Computed values

| compound | space group | system | functional | remark | result | observed |
|---|---|---|---|---|---|---|
| monoclinic ordered Sc$_{0.8}$Al$_{0.2}$N | C2/m, #12 | - | GGA-PBE | - | K$_0$ 203 GPa | - |
| monoclinic ordered In$_{0.8}$Ga$_{0.2}$As$_{0.2}$Sb$_{0.8}$ | Cm, #8 | - | r²SCAN | - | unit cell dimension a 14.95 Å; unit-cell edge length b 4.513 Å; c-axis lattice parameter 11.04 Å; crystal density 5.580 g/cm³; mean nearest-neighbor separation 2.696 Å; angle between the a and c axes of the conventional cell 119.3 degrees | - |
| orthorhombic BaTiO$_3$ | Amm2, #38 | +1% biaxial strain in the (010) plane | GGA-PBEsol | without LO-TO splitting | ω$_{max}$(Γ) 529 cm⁻¹ | unstrained BaTiO3 (Amm2): highest zone-centre phonon = 532 cm⁻¹ (Raman scattering) |
| L12 MgAg$_3$ | Pm-3m, #221 | - | r²SCAN | - | enthalpy of formation -0.13 eV atom⁻¹ | - |
| zinc-blende CdTe | F-43m | - | MACE-MPA-0 (machine-learned potential) | - | K$_0$ 33 GPa | bulk modulus = 42 GPa (zincblende) |
| tetragonal HfSiO$_4$ | I4$_1$/amd, #141 | - | GGA-PBE | - | unit cell dimension a 6.646 Å; c-axis lattice parameter 6.014 Å; crystal density 6.766 g/cm³; mean nearest-neighbor separation 1.722 Å; shortest Si–neighbor distance in the first coordination shell 1.638 Å; longest Si–neighbour distance in the first coordination sphere 1.638 Å | a = 6.58, c = 5.98 Å (hafnon, zircon type, X-ray diffraction), density = 6.97 g/cm³ (hafnon, calculated from X-ray cell, synthetic) |
| cubic Zr$_3$Ag | Pm-3m, #221 | -0.5% biaxial strain in the (001) plane | EAM (force field) | - | strain energy 0.247 meV/atom; average in-plane stress (tensile positive) -0.373 GPa | - |
| ScAl3O6 | P-3m1 | at 8 GPa | GGA-PBE | without LO-TO splitting | ω$_{max}$(Γ) 775 cm⁻¹ | - |
| Ca3HfZr2O9 | Cmmm | - | GGA-PBE | doubtful | orientationally averaged effective hole mass (harmonic average) 1.346 mₑ | - |
| beta-PtO$_2$ | Pnnm, #58 | +1.2% biaxial strain in the (001) plane | GGA-PBE | - | strain energy 3.090 meV/atom; average in-plane stress (tensile positive) 4.016 GPa | - |
| trigonal PdCo | P3m1, #156 | - | GGA-PBE | - | electronic density of states near the Fermi level (within about 0.4 eV) 1.028 states/eV per atom; spin polarization near E$_F$ -62.81 %; maximum site-projected spin moment 1.965 μB | PdCo (phase not stated): ordered moment = 1.97 μB (for Co, neutron diffraction) |
| monoclinic ordered Sn$_{0.4}$Ge$_{0.6}$Te | C2/m, #12 | - | HSE06@PBE | - | calculated direct band gap 0.426 eV | - |
| orthorhombic ordered NbW$_{0.5}$Mo$_{1.5}$ | Cmm2, #35 | -3% biaxial strain in the (001) plane | LDA | - | electronic density of states near the Fermi level (within about 0.2 eV) 0.535 states/eV per atom | - |
| PrAlSn | I41md | -3% biaxial strain in the (001) plane | GGA-PBE | - | electronic density of states near the Fermi level (within about 0.2 eV) 2.133 states/eV per atom; spin polarization near E$_F$ 80.83 %; maximum site-projected spin moment 2.107 μB; strain energy 14.61 meV/atom; average in-plane stress (tensile positive) -2.992 GPa | - |
| tausonite (SrTiO$_3$) | - | at 6 GPa | GGA-PBEsol | - | mean atomic volume 11.5 Å^3/atom | SrTiO3 (Pm-3m) at ambient pressure: volume = 11.91 Å³/atom (diffraction) |
| beta-SiC | - | - | GGA-PBEsol | - | electron band mass 0.29 mₑ | electron mass = 0.32 m_e (3C, conductivity) |